DFT results

| Crystal | Symmetry | Case | expt. | Functional | Remark | Result |
|---|---|---|---|---|---|---|
| Li$_3$Co$_4$SnO$_8$ | C2/m, #12 | - | - | r²SCAN | - | net magnetization 0.31 μB/atom |
| HfV$_4$Bi$_9$ | P4/n, #85 | - | - | PBE | - | average volume per atom 25.1 Å³ per atom |
| Co4N | P-43m | - | Co4N (Pm-3m): ordered moment 1.43 μB (film, for Co, 300 K, XMCD) | PBEsol | - | near-Fermi-level density of states (DOS, window half-width ≈ 0.2 eV) 1.091 states/eV per atom; spin polarization ratio near the Fermi energy -35.65 %; maximum local spin moment 0.905 Bohr magnetons |
| ScRh6C2S2 | Pm | - | - | PBEsol | - | average volume per atom 13.0 Å³ per atom |
| SrPt5 | P6/mmm | on the lattice of CaPt5 | - | PW91 | - | near-Fermi-level density of states (DOS, window half-width ≈ 0.2 eV) 0.563 states/eV per atom |
| ordered Ga$_{0.25}$Al$_{0.75}$N | Cm, #8 | Cm order with 46% unlike pairs | - | SevenNet-0 (machine-learned potential) | - | heat of formation -1.22 eV atom⁻¹ |
| La$_2$YLuO$_6$ | P3m1, #156 | -1.5% biaxial strain in the (0001) plane | - | PBE | doubtful | m$_e$* 1.19 m0 |
| Cd3ZnS4 | P3m1 | -1.2% biaxial strain in the (0001) plane | - | LDA | - | computed direct band gap 1.071 eV |
| HgZn$_2$S$_2$Se | P3m1, #156 | - | - | HSE06 | - | computed electronic band gap 1.67 eV |
| Al$_2$B$_4$N$_5$P | P3m1, #156 | - | - | LDA | - | near-Fermi-level density of states (DOS, window half-width ≈ 0.4 eV) 0.176 states/eV per atom |
| TaPtSi | F-43m | at 16 GPa | - | SevenNet-0 (machine-learned potential) | - | average volume per atom 16.6 Å³ per atom |
| HoMnIn$_4$ | Pmma, #51 | - | - | PBE | - | average volume per atom 23.1 Å³ per atom |
| NaCl-type VH | - | - | - | PBEsol | - | near-Fermi-level density of states (DOS, window half-width ≈ 0.2 eV) 0.784 states/eV per atom; Fermi-surface average of v$_F$ 3.080 10⁵ m/s |
| BaFeO$_3$ | Pm$\bar{3}$m, #221 | +0.75% shear strain between [001] and [110] | unstrained BaFeO3 (cubic perovskite, Pm-3m): saturation moment per atom 0.7 μB (powder, in a saturating field, magnetisation) | LDA | - | net magnetization 0.69 μB/atom |
| CoNi | R$\bar{3}$m, #166 | - | Co0.5Ni0.5 (alloy, fcc, Fm-3m): saturation moment per atom 1.173 μB (298 K) | rVV10 | - | net magnetization 1.15 μB/atom |
| TaNbC2 | P-6 | -2.4% biaxial strain in the (0001) plane, other dimensions held | - | r2SCAN+SOC | - | computed electronic band gap 0.00 eV |
| Ni3Sn3Si | Cm | - | - | PET-OMat-S (machine-learned potential) | - | average volume per atom 16.8 Å³ per atom |
| Mn$_6$ZnGaC$_2$ | P4/mmm, #123 | - | - | PBE | doubtful: it includes the strain energy of another functional's geometry | heat of formation -0.07 eV atom⁻¹ |
| TiNiSi$_2$ | P4/mmm, #123 | - | - | MACE-MPA-0 (machine-learned potential) | - | average volume per atom 12.5 Å³ per atom |
| SiC | R$\bar{3}$m, #166 | +0.8% uniaxial strain along [11-20] | - | PBE | - | softest optical mode frequency at q = 0 (negative if unstable) 198.4 1/cm |
| TaTiRe$_2$ | P2/m, #10 | -1% biaxial strain in the (001) plane | - | PBEsol | - | average volume per atom 15.3 Å³ per atom |
| GeZrTi$_2$O$_8$ | Cmm2, #35 | - | - | r²SCAN | doubtful: it includes the strain energy of another functional's geometry | heat of formation -3.03 eV atom⁻¹ |
| CuAu-I ordered In$_{0.5}$Ga$_{0.5}$As | P$\bar{4}$m2, #115 | -0.75% biaxial strain in the (001) plane | - | PET-MAD-S 1.6 (machine-learned potential) | - | average volume per atom 25.4 Å³ per atom |
| SnMoTe4 | P2/m | - | - | rev-vdW-DF2 | - | mass density 6.983 g/cm^3; mean NN distance 2.772 Å; a-axis length 6.147 Å; b-axis lattice constant 3.699 Å; c 7.618 Å; β (conventional cell) 95.54 degrees |